crystal; symmetry; measured; functional; ΔEf [eV per atom]
Ge2Te; Cmcm; -; r2SCAN+rVV10; 0.01
CsNbWTe4; Pbcm; -; DFT-HSE06; -0.57
TiV2O7; Pa-3; -; r2SCAN+U+rVV10; -2.57
Rb4CaO3; Cc; -; DFT-r2SCAN; -1.54
BeS; Imm2; BeS (F-43m): formation enthalpy -56.1 kcal/mol (298 K); DFT-r2SCAN; -1.14
3R-calcium disilicide; R-3m; CaSi2 (6-layer polytype, R-3m): formation enthalpy -113.4 kJ/mol, or -0.3918 eV/atom (powder, 298 K, Knudsen effusion mass spectrometry and microbalance); DFT-r2SCAN; -0.43
MgHBr; C2/m; -; r2SCAN+rVV10; -0.92
TlSbO2; Pbcm; -; DFT-r2SCAN; -1.20
ErScZr2Ru4; P4mm; -; DFT-r2SCAN; -0.66
ScNb3O6; P63/mcm; -; DFT-HSE06; -2.84
TiPd3; P63/mmc; -; DFT-PBEsol; -0.67
chromium(III) tantalate; Cmmm; -; r2SCAN+U; -2.85